formula	symmetry	case	method	remark	atomic volume [Å³/atom]	expt.
ordered PdSi0.5Ge0.5	P2_1/c, #14	(2,2) superlattice	PBE	-	16	-
Cu4TiS4	I-42m, #121	-	PBE+rVV10L	-	17	-
Ag2Li4BiSb	P4/mmm, #123	(1,1) superlattice	PET-MAD-S 1.6 (machine-learned potential)	doubtful: the cells may differ in a second way, such as a distortion that only some of them made, so their differences needn't come from the stated change	18	-
ordered Hf0.5Zr0.5SSe0.5Te0.5	Pm, #6	(2,2) superlattice	r²SCAN+D3(BJ)	-	25	-
TiMoSiGe	P3m1, #156	(1,1) superlattice	PET-OMAD-S (machine-learned potential)	-	15	-
Cu2Co2N	P4/mmm, #123	-	PBE	-	11	-
zinc blende gallium nitride	-	-	PBE	-	12	GaN (P63mc): volume 11.52 Å³/atom (diffraction)
In3As2P	P3m1, #156	-	PET-OMAD-S (machine-learned potential)	-	27	-
face-centered cubic technetium	-	-	PBE	-	14	Tc (P63/mmc): volume 14.30 Å³/atom (diffraction)
Li2BaSi	Pmmn, #59	-	PBE	-	25	volume 25.00 Å³/atom (diffraction)
B1 cadmium telluride	-	-	CHGNet 0.3.0 (machine-learned potential)	-	29	CdTe (F-43m): volume 34.01 Å³/atom (diffraction)
In6AsPSb4	P3m1	1 + 1 superlattice	PBEsol	-	32	-
cubic perovskite cesium cadmium chloride	-	-	PET-MAD-S 1.6 (machine-learned potential)	-	29	volume 28.12 Å³/atom (diffraction)
LaYGe4	P6/mmm, #191	(2,2) superlattice	PET-OMat-S (machine-learned potential)	-	23	-
WMoSe2S2	P-6m2	4 + 4 superlattice	PBE+D3(BJ)	-	19	-
SbAlNAs	P3m1	-	PBEsol	-	20	-